We ran PET-OMAD-S+D3(BJ) (machine-learned potential) on C2H6Hg in P21/c and found that its V/N is 9.6 Å^3/atom.
When Rh3P2 in P-4m2 is calculated with PET-OMat-S (machine-learned potential), the V/N is 14.1 Å^3/atom.
In the lab, SiO2 (P3121) shows a volume of 12.62 Å³/atom (diffraction). We ran non-SCC DFTB (tight binding) on pyrite-type SiO2 and found that its V/N is 7.0 Å^3/atom.
When Lu2AlNbO7 in Cm (+0.8% biaxial strain in the (001) plane) is calculated with MACE-MPA-0 (machine-learned potential), the V/N is 14.5 Å^3/atom.
When LaNd2SnO in P4/mmm (+2% biaxial strain in the (001) plane) is calculated with HSE06, the V/N is 25.4 Å^3/atom.
When Ag8SF6 in R-3 is calculated with r2SCAN, the V/N is 15.9 Å^3/atom.
When AuCu2GaS4 in I-42m (+1% biaxial strain in the (001) plane) is calculated with PET-OMat-S (machine-learned potential), the V/N is 19.6 Å^3/atom.
We ran PBEsol on CuCoAl2 in P4/mmm and found that its V/N is 12.0 Å^3/atom.
When CeFeSi2 in Cmcm is calculated with r2SCAN, the V/N is 16.8 Å^3/atom.
We ran TM on MgMoIr2 in P4/mmm and found that its V/N is 14.8 Å^3/atom.
We ran PET-OMat-S (machine-learned potential) on Sn3CdS4 in Pm-3m and found that its V/N is 24.0 Å^3/atom.
When Co3Ni2AgIn2 in R3m is calculated with PET-OMat-S (machine-learned potential), the V/N is 14.1 Å^3/atom.
We ran PBEsol on LaV2O6 in C2/m and found that its V/N is 15.1 Å^3/atom.
When UCo2Si2 in P4/nmm is calculated with r2SCAN (remark: doubtful: the cell isn't fully relaxed), the V/N is 14.3 Å^3/atom.
We ran PBEsol on Sr2FeIr4Ge3 in P-4m2 (-1.5% uniaxial strain along [110]) and found that its V/N is 18.1 Å^3/atom.
We ran PBEsol on ZnAlNSe in R3m and found that its V/N is 15.5 Å^3/atom.
When Mg3Pd4Hg2 in P-3m1 is calculated with HSE06, the V/N is 17.0 Å^3/atom.
Experiment gives C6H8N2 (P21/c) a volume of 9.10 Å³/atom (20 K, diffraction). We ran PET-MAD-S 1.6+D3(BJ) (machine-learned potential) on C6H8N2 in P21/c and found that its V/N is 8.6 Å^3/atom.
When WMoRuNi in Pmm2 (+1.6% uniaxial strain along [010]) is calculated with AM05, the V/N is 13.8 Å^3/atom.
When Hg2Cd6S7Se in P3m1 (+1% biaxial strain in the (11-20) plane) is calculated with Stillinger-Weber (force field), the V/N is 25.6 Å^3/atom.
When Zn6Si2NF in Fm-3m is calculated with PBEsol+U, the V/N is 13.8 Å^3/atom.
When ZrAuSb in Pnma is calculated with PET-OMat-S (machine-learned potential), the V/N is 22.0 Å^3/atom.
When BaLuFe2O5 in P4/mmm is calculated with SevenNet-0 (machine-learned potential), the V/N is 13.2 Å^3/atom.
When CoTi2S4 in C2/m (at 2 GPa) is calculated with PET-OMat-S (machine-learned potential), the V/N is 15.3 Å^3/atom.